Computed values

PET-OMat-S+D3(BJ) (machine-learned potential) run on Cs3WO3F3 (space group R3, #146) finished: volume = 22.1 Å³ per atom
DFT-PBEsol run on Mo2IrNi (space group P4/mmm, #123) finished: volume = 13.7 Å³ per atom
vdW-DF3-opt2 run on Re3N (space group P-6m2, #187) finished: volume = 12.3 Å³ per atom
MACE-MPA-0 (machine-learned potential) run on Al3N2As (space group P3m1) finished: volume = 14.3 Å³ per atom
PET-OMat-S (machine-learned potential) run on ZrNiAl (space group P6_3/mmc, #194) finished: volume = 15.9 Å³ per atom
DFT-r2SCAN run on BiGaO3 (space group Pcca, #54) finished: volume = 13.9 Å³ per atom
DFT (LDA) run on K4Ca2Cd2Bi3Sb (space group Fmm2) finished: volume = 33.2 Å³ per atom
DFT-PBEsol run on SrCaMgBiSb (space group Cmc21) finished: volume = 31.2 Å³ per atom
DFT (LDA) run on cobalt triantimonide (space group Im-3, #204), under an applied pressure of 1 GPa finished: volume = 22.2 Å³ per atom; vs experiment: CoSb3 (Im-3) at ambient pressure: volume 23.69 Å³/atom (diffraction)
DFT-PBEsol run on Ag2MnSbS4 (space group I-42m, #121) finished: volume = 22.7 Å³ per atom
HISS+SOC run on La3SbBiAs (space group C2/c), at 1.5 GPa finished: volume = 32.8 Å³ per atom
WC run on KMg4Sb3 (space group R-3m, #166), ε_biax = +1% in the (0001) plane finished: volume = 30.6 Å³ per atom
DFT-r2SCAN run on Ta2CuPdAl2 (space group C2/m, #12) finished: volume = 14.9 Å³ per atom
DFT-r2SCAN run on silver aluminium diselenide (space group P-4m2, #115) finished: volume = 24.6 Å³ per atom; vs experiment: AgAlSe2 (I-42d): volume 23.83 Å³/atom (diffraction)
MACE-MPA-0+D3(BJ) (machine-learned potential) run on trirutile-type magnesium ditantalate, uniaxial strain ∥ [110]: -0.8% finished: volume = 11.5 Å³ per atom; vs experiment: unstrained MgTa2O6 (P42/mnm): volume 11.38 Å³/atom (diffraction)
DFT-r2SCAN run on CsRbS (space group R-3m, #166) finished: volume = 42.3 Å³ per atom
DFT-HSE06 run on ZrRuTe (space group F-43m) finished: volume = 20.4 Å³ per atom
r2SCAN+D4 run on Ga2AsSb (space group Cm), -1.5% uniaxial strain along [100] finished: volume = 25.1 Å³ per atom
DFT-r2SCAN run on Ba2La2NaAgS6 (space group Amm2, #38) finished: volume = 27.0 Å³ per atom
DFT-PBEsol run on half-Heusler LiCdP (space group F-43m) finished: volume = 18.4 Å³ per atom
optB88-vdW run on TiWCrC3 (space group P3m1, #156) finished: volume = 9.9 Å³ per atom
DFT (LDA) run on TlInCd2F4Cl2 (space group I4mm, #107) finished: volume = 19.6 Å³ per atom
BLYP run on MnAu2 (space group I4/mmm, #139) finished: volume = 18.2 Å³ per atom
SCAN run on lanthanum fluoroselenide (space group P6_3mc, #186) finished: volume = 24.5 Å³ per atom